formula; symmetry; system; method; result; experiment
alpha-LiZnPO4; -; -; BLYP; "unit-cell edge length a 17.635 Å; cell parameter along the b axis 9.955 Å; c 17.511 Å; angle β between lattice vectors a and c 111.06 degrees"; -
Ag4 O7 V2; Pbca; on the r2SCAN structure; G0W0 from r2SCAN; theoretical energy band gap 2.8 eV; -
C15 ZrFe2; Fd-3m; -; r2SCANh; enthalpy of formation -0.2 eV/atom; formation enthalpy -75 kJ/mol, or -0.259 eV per atom (give or take 0.021, at 298 K, from a review of thermodynamic studies)
Ru2Ge3; P-4c2; -; optB86b-vdW; "unit-cell edge length a 5.749 Å; c 9.303 Å"; a = 5.709 Å (tetragonal Ru2Si3 type, x-ray diffraction)
ZnSb2O6; P42/mnm; -; MS2; "unit-cell edge length a 4.696 Å; c 9.326 Å"; a = 4.664, c = 9.263 Å (diffraction)
Hf2SnC MAX phase; P63/mmc; -; r2SCAN; enthalpy of formation -0.8 eV/atom; -
A15 Ti3Au; -; -; optB86b-vdW; enthalpy of formation -0.4 eV/atom; -
wurtzite BeO; P63mc; -; PBE; highest Γ phonon frequency (with NAC) 1066 1/cm; zone-centre LO phonon 1095 cm⁻¹ (wurtzite, single crystal, E1)
Ni3B; Pnma; -; r2SCAN+D3; mean atomic volume 9 Å3/atom; volume 9.48 Å³/atom (293 K, diffraction)
YNi2B2C; I4/mmm; -; r2SCANh; Debye temp. 543 K; Debye temperature 490 K (calorimetric, specific heat)
tetragonal CsAuI3 perovskite; I4/mmm; -; PBE+D3; "unit-cell edge length a 8.230 Å; c 12.016 Å"; a = 8.284, c = 12.092 Å (297 K, diffraction)
Cd1 Cu3 O12 Ti4; Im-3; -; revPBE+D3; enthalpy of formation -2.0 eV/atom; -